Calculated properties

* Al2AsSb (R3m): PET-OMAD-S (machine-learned potential) (remark: without LO-TO splitting) highest-frequency Γ mode without LO–TO splitting 350 1/cm
* Ta₂SrNa₂Te₇ (I4/mmm): PBE average volume per atom 35.6 Å³ per atom
* zinc-blende GeC: PBEsol ν_VRH 0.181, Vickers hardness (empirical model) 22.83 GPa, longitudinal sound velocity vl (polycrystalline) 8.119 km s⁻¹, aggregate shear-wave velocity VS 5.068 km s⁻¹, elastic Debye temperature θD 727.4 K
* BiTlS₂ (R-3m): PBE average volume per atom 28.3 Å³ per atom [experiment: volume 26.59 Å³/atom (295 K, diffraction)]
* Mg₄S₃Te (Pm), +1.5% [010] uniaxial strain: PBEsol conduction-band effective mass 0.23 m0
* Nb₂WHfSi₄ (Pm): PET-OMat-S (machine-learned potential) (remark: without LO-TO splitting) highest-frequency Γ mode without LO–TO splitting 425 1/cm
* FeMgLi₂F₇ (Ima2): PBE+U a-axis lattice constant 10.59 Å, lattice constant b 6.816 Å, unit cell dimension c 7.506 Å
* ZnHgS₂ (P3m1), +2% [11-20] uniaxial strain: PET-OMat-S+D3(BJ) (machine-learned potential) strain energy 1.525 meV atom⁻¹, longitudinal stress in uniaxial tension (+) or compression (−) 1.069 GPa